Computed values

At the DFT-r2SCAN level, Pb₅HfSi₄O₁₅ in P1 shows a V/N of 16.4 A^3/atom.

According to HSE06+D3, MoSe2 in P-6m2 has a V/N of 20.7 A^3/atom.

At the r2SCAN+rVV10 level, C₆H₁₂P₆O₂N₈Cl₆ in P1̄ shows a V/N of 12.8 A^3/atom. Experiment gives C6H12P6O2N8Cl6 (P-1) a volume of 13.02 Å³/atom (120 K, diffraction).

According to r2SCAN+rVV10, HfI₂Cl₂ in P2/c has a V/N of 34.4 A^3/atom.

According to r2SCAN+rVV10, ZnBe₄Se₅ in P2₁ has a V/N of 18.0 A^3/atom.

According to r2SCAN+rVV10, SrSn3Se4 in Pm has a V/N of 27.9 A^3/atom.

At the DFT-r2SCAN level, Ba₂MgNb₄O₉ in P4/mmm shows a V/N of 13.7 A^3/atom.

According to r2SCANh, Mg12TcAs5N18 in Cm has a V/N of 12.0 A^3/atom.

At the DFT-r2SCAN level, Sr₃Zn₂Sc₂As₂O₅ in I4/mmm shows a V/N of 16.5 A^3/atom.

According to DFT-HSE06, ordered NaGa₀.₅Al₀.₅Se₂ in I4̄2m has a V/N of 23.2 A^3/atom.

According to r2SCAN+rVV10, Cu₃Be₂B₃Te₈ in Pc has a V/N of 21.7 A^3/atom.

At the vdW-DF-cx level, ZrGeTe4 in Cmc21 shows a V/N of 28.7 A^3/atom. Experimentally, it has a volume of 29.04 Å³/atom (150 K, diffraction).

According to r2SCAN+rVV10, NaTa4Ni20Cu4Te4 in P4/mmm has a V/N of 14.5 A^3/atom.

At the r2SCAN+rVV10 level, LiNiBi in F-43m shows a V/N of 18.1 A^3/atom.

At the r2SCAN+rVV10 level, YBiIn₂S₆ in Pmn2₁ shows a V/N of 23.3 A^3/atom.

At the DFT-HSE06 level, LiAg₂CuSi₂S₆ in Pc shows a V/N of 20.2 A^3/atom.

At the DFT-r2SCAN level, TiGeSi in Fdd2 shows a V/N of 14.9 A^3/atom.

According to DFT-r2SCAN, Hf₅Ti₄N₁₀ in P2/m has a V/N of 11.2 A^3/atom.

According to DFT-r2SCAN, ordered HfGe₀.₅Si₁.₅ in I4̄m2 has a V/N of 16.6 A^3/atom.

At the DFT-r2SCAN level, LiMn₃₁Si₈B₁₂ in Pm shows a V/N of 10.9 A^3/atom.

At the r2SCAN+rVV10 level, Be2GeSiP4 in I-4 shows a V/N of 17.0 A^3/atom.

According to r2SCAN+rVV10, RbCu2NbSe2S2 in Ama2 has a V/N of 24.6 A^3/atom.

At the DFT-r2SCAN level, W₉InAs₂ in P4/mmm shows a V/N of 17.0 A^3/atom.

At the DFT-r2SCAN level, K₂Th₂O₅ in C2/m shows a V/N of 20.0 A^3/atom.

At the DFT-HSE06 level, Ac2O3 in P-3m1 shows a V/N of 18.2 A^3/atom. Experimentally, Ac2O3 (P-3m1) has a volume of 18.16 Å³/atom (diffraction).

At the DFT-r2SCAN level, Ho₄Si₃B₈ in P4/mbm shows a V/N of 13.0 A^3/atom.

At the r2SCANh level, Sr16Ag2Zr3Ti11O48 in P1 shows a V/N of 12.4 A^3/atom.

According to DFT-r2SCAN, cobalt distannide (CoSn₂) in I4/mcm has a V/N of 18.2 A^3/atom. Experiment gives CoSn2 (I4/mcm) a volume of 18.42 Å³/atom (diffraction).

According to DFT-r2SCAN, Mg₄Hf₃N₇ in R3 has a V/N of 11.1 A^3/atom.

At the r2SCAN+rVV10 level, ordered Hf₀.₅Zr₀.₅SeS in P3m1 shows a V/N of 24.0 A^3/atom.

According to DFT-PBEsol, Hf₂TaWC₄ in Pmmn has a V/N of 11.3 A^3/atom.

According to DFT-r2SCAN, AgTh₂Nb₃O₁₂ in C2/c has a V/N of 13.4 A^3/atom.